Calculations on the silver manganese arsenide Ag7MnAs4 [P-42m] (under an applied pressure of 1 GPa) with PBE yield a total magnetic moment per atom of 0.2 Bohr magnetons per atom.

With PBEsol, we obtain for NaCl-type LaSb a density of electronic states g(E) within roughly 0.2 eV on either side of the Fermi level of 0.153 states/eV per atom and an avg. Fermi velocity vF of 5.212 10⁵ m/s.

With LDA, we obtain for Ti3Hf2C2N3 [Imm2] ((001)-plane biaxial strain: +1%) a density of electronic states g(E) within roughly 0.2 eV on either side of the Fermi level of 0.345 states/eV per atom.

Calculations on the indium aluminum arsenide In3AlAs4 [R3m] ((0001)-plane biaxial strain: -1.5%) with PBE yield a cell parameter a of 4.230 Å, a c-axis length of 42.46 Å, a theoretical density of 5.082 g/cc, a nearest-neighbor distance averaged over all atoms of 2.581 Å, a distance from arsenic to the closest atom in its first coordination shell of 2.476 Å and a first-shell As bond distance (max.) of 2.684 Å.

Calculations on the lithium lutetium indium oxide Li2LuInO4 [I-4m2] with r2SCAN yield a G_VRH of 39.33 GPa, a Hill Young's modulus EH of 104.5 GPa, an elastic modulus C11 of 200.0 GPa, an elastic modulus C12 of 187.3 GPa and an elastic modulus C13 of 76.56 GPa.

Calculations on Cs4PbSnSe6 [Cm] (+3% biaxial strain in the (001) plane, other dimensions held) with PBE yield a nearest-neighbor distance averaged over all atoms of 2.962 Å, a distance from cesium to the closest atom in its first coordination shell of 3.690 Å and a first-shell Cs bond distance (max.) of 4.617 Å.

Calculations on Fe3Co3Ni4 intermetallic [P4mm] with MEAM (force field) (remark: without LO-TO splitting) yield a top zone-centre optical mode of 286 cm⁻¹.

With PET-MAD-S 1.6 (machine-learned potential), we obtain for the tin silicide SnSi7 [P3m1] (remark: without LO-TO splitting) a top zone-centre optical mode of 494 cm⁻¹.

With RPBE, we obtain for HfGeSi2O8 [Cmm2] a V/N of 10 Å3/atom.

Calculations on Sn2GeC [P-4m2] with r2SCAN yield a cell parameter a of 3.933 Å, a c-axis length of 5.660 Å, a theoretical density of 6.107 g/cc, a nearest-neighbor distance averaged over all atoms of 2.363 Å, a distance from carbon to the closest atom in its first coordination shell of 2.296 Å and a first-shell C bond distance (max.) of 2.296 Å.

With PBE+D3(BJ), we obtain for the lithium copper bromide LiCuBr2 [P-4m2] ((001)-plane biaxial strain: +0.75%) a cell parameter a of 4.158 Å, a c-axis length of 5.071 Å, a theoretical density of 4.362 g/cc, a nearest-neighbor distance averaged over all atoms of 2.487 Å, a distance from lithium to the closest atom in its first coordination shell of 2.487 Å and a first-shell Li bond distance (max.) of 2.487 Å.

With PBEsol, we obtain for Al3As2Sb [Imm2] (+2.4% strain along the [100] axis, no transverse cell relaxation) a nearest-neighbor distance averaged over all atoms of 2.505 Å, a distance from antimony to the closest atom in its first coordination shell of 2.652 Å and a first-shell Sb bond distance (max.) of 2.670 Å.

With PBE, we obtain for Mg2TlAl intermetallic [F-43m] (remark: doubtful) an avg. Fermi velocity vF of 9.066 10⁵ m/s.

When Cu (Fm-3m) at ambient pressure is measured, the volume is 11.50 Å³/atom (diffraction). Calculations on Cu [Fm-3m] (at 8 GPa) with PBEsol yield a V/N of 11 Å3/atom.

Calculations on the potassium manganese selenide KMnSe2 [R3m] with PBE (remark: not the ground state) yield a total magnetic moment per atom of 1.0 Bohr magnetons per atom.

Experimentally, BN (P-6m2) has a = 2.504, c = 6.674 Å (α-BN, graphite type). Experimentally, BN (phase not stated) has a density of 2.25 g/cm³ (300 K). With rev-vdW-DF2, we obtain for BN [P-6m2] a theoretical density of 2.319 g/cc, a nearest-neighbor distance averaged over all atoms of 1.451 Å, a cell parameter a of 2.513 Å, a c-axis length of 6.498 Å and a shortest interatomic distance involving B of 1.451 Å.